DFT results

With GGA-PBE, we obtain for a nanosheet of GeSSe (fixed SnSSe cell) a computed energy band gap of 0.34 eV.
Calculations on Al4As3Sb [Cm] (-0.5% biaxial strain in the (010) plane) with GFN1-xTB (tight binding) yield a V/N of 22.4 Å³/atom.
Calculations on cubic sodium niobium selenide (Na3NbSe4) [I-43m, #217] with GGA-PBE (remark: without LO-TO splitting) yield an ω_max(Γ) of 289 1/cm.
Calculations on GaScBN3 [P3m1] (on the lattice of GaAlBN3) with GGA-PBE (remark: doubtful) yield a CBM effective mass of 1.50 m0.
Calculations on cubic TiNbRu4 intermetallic [F-43m, #216] with MACE-MPA-0 (machine-learned potential) yield a V/N of 15.5 Å³/atom.
With PET-OMat-S (machine-learned potential), we obtain for tetragonal Ti2Ag intermetallic [I4/mmm, #139] (under 4.5 GPa pressure) a V/N of 16.6 Å³/atom.
With r²SCAN, we obtain for orthorhombic Na9Ga4 intermetallic [Cmcm, #63] a cell parameter a of 5.340 Å, a b of 9.252 Å, a lattice constant c of 27.21 Å, a mass density of 2.401 g/cm3, an average distance from each atom to its closest neighbor of 2.891 Å and a distance from sodium to the closest atom in its first coordination shell of 3.020 Å.
Calculations on cubic perovskite SnKI3 [Pm-3m, #221] with GW (G₀W₀@PBE) yield a computed E_g^dir of 0.839 eV.
With rev-vdW-DF2, we obtain for cubic perovskite NbKO3 (-0.8% [111] uniaxial strain) a V/N of 13.0 Å³/atom. Experimentally, unstrained NbKO3 (P4mm) has a volume of 12.98 Å³/atom (diffraction).
Calculations on cubic potassium lanthanum bromide (K3LaBr6) [Fm-3m, #225] with r²SCAN yield a V/N of 43.1 Å³/atom.
Calculations on trigonal AlGa3As3Sb [P3m1, #156] with GGA-PBEsol yield a V/N of 24.3 Å³/atom.
Calculations on orthorhombic OsB2 (under 4 GPa pressure) with r²SCAN yield a cell parameter a of 2.867 Å, a b of 4.674 Å, a lattice constant c of 4.068 Å, a mass density of 12.91 g/cm3, an average distance from each atom to its closest neighbor of 1.931 Å and a distance from boron to the closest atom in its first coordination shell of 1.815 Å. As measured, OsB2 (Pmmn) has a = 2.872, b = 4.684, c = 4.096 Å (diffraction, on the paper's own axes). As measured, OsB2 (orthorhombic, Pmmn) at ambient pressure has a density of 12.83 g/cm³ (theoretical density from lattice).
Calculations on YCoTeO6 [P-31c] with PBE+U yield a magnetization M of 0.00 μB/atom.
With HSE06@PBE, we obtain for trigonal Ge2Y2Te5 [P-3m1, #164] ((0001) plane strained biaxially by +3%, remaining dimensions unchanged) a computed E_g^dir of 1.298 eV.
With WC, we obtain for monoclinic ordered Hf0.4Ti0.6N [C2/m, #12] ((001) biaxial strain, ε = -2.4%) a V/N of 10.0 Å³/atom.
Calculations on tetragonal strontium copper arsenide (SrCu2As2) [I4/mmm, #139] (fixed SrPd2As2 cell) with DFT-LDA yield a DOS near E_F (about ±0.2 eV) of 0.304 states/eV per atom.
With GGA-PBEsol, we obtain for trigonal cesium rubidium tin fluoride (CsRbSnF6) [P3m1, #156] a V/N of 18.0 Å³/atom.
Calculations on trigonal ZrSi7C8 [P3m1, #156] with MACE-MPA-0 (machine-learned potential) (remark: without LO-TO splitting) yield an ω_max(Γ) of 857 1/cm.
With r²SCAN+rVV10, we obtain for BiTaAs2Cl2 [P-6m2] a DOS near E_F (about ±0.2 eV) of 0.487 states/eV per atom.
Calculations on Heusler InCu2Mn with DFT-LDA yield a DOS near E_F (about ±0.2 eV) of 0.324 states/eV per atom, a mean Fermi speed of 7.900 10⁵ m/s, a spin polarization ratio near the Fermi energy of -8.21 % and a max. atomic spin moment m_s of 3.819 μB.
With PW91, we obtain for C15 ZrV2 [Fd-3m] a DOS near E_F (about ±0.2 eV) of 1.828 states/eV per atom.
Calculations on trigonal Sn2GeTe3 [P-3m1, #164] with PBE+SOC yield a computed energy band gap of 0.00 eV.
With MACE-MPA-0+D3(BJ) (machine-learned potential), we obtain for hexagonal Na2MgSn intermetallic [P6_3/mmc, #194] (-1% [0001] uniaxial strain) (remark: without LO-TO splitting) an ω_max(Γ) of 232 1/cm.
Calculations on Pt2Ni2GeSi3 [P4mm] (+2% biaxial strain in the (001) plane, other dimensions held) with GGA-PBE yield a DOS near E_F (about ±0.2 eV) of 0.286 states/eV per atom, a strain-induced change in total energy of 10.75 meV atom⁻¹ and a mean in-plane stress (negative in compression) of 5.866 GPa.
With GGA-PBEsol, we obtain for tetragonal RuSn2 intermetallic [I4/mcm, #140] (under 5 GPa pressure) a V/N of 18.6 Å³/atom. When RuSn2 (I4/mcm) at ambient pressure is measured, the volume is 19.37 Å³/atom (diffraction).
Calculations on monoclinic tungsten titanium oxide (WTi3O8) [C2/m, #12] with PET-OMat-S (machine-learned potential) (remark: without LO-TO splitting) yield an ω_max(Γ) of 707 1/cm.
With PET-OMAD-S (machine-learned potential), we obtain for orthorhombic Ta3Al5 intermetallic [Pmmm, #47] a V/N of 16.0 Å³/atom.
Calculations on orthorhombic SnSO4 [Pnma, #62] (under 9 GPa pressure) with HSE06@PBE yield a computed energy band gap of 4.68 eV.
With PET-OMat-S (machine-learned potential), we obtain for rhombohedral zirconium tin sulfide (ZrSn3S8) [R-3m, #166] (+3.6% [0001] uniaxial strain) a V/N of 25.0 Å³/atom.
Calculations on orthorhombic YOCl [Cmme, #67] (fixed NdOCl cell) with GGA-PBEsol (remark: doubtful) yield a CBM effective mass of 0.96 m0.
With PBE+D3(BJ), we obtain for trigonal NbW3S4Te4 [P3m1, #156] a ΔH_f of -0.53 eV/atom.
Calculations on B2 GaNi [Pm-3m, #221] with PET-MAD-S 1.6 (machine-learned potential) yield a bulk modulus B of 145 GPa.